rutile-type silicon dioxide by GW (G0W0 from PBEsol) → theoretical band gap E$_{g}$ 7.79 eV; vs experiment: optical gap 8.75 eV (single crystal, 290 K, optical absorption threshold)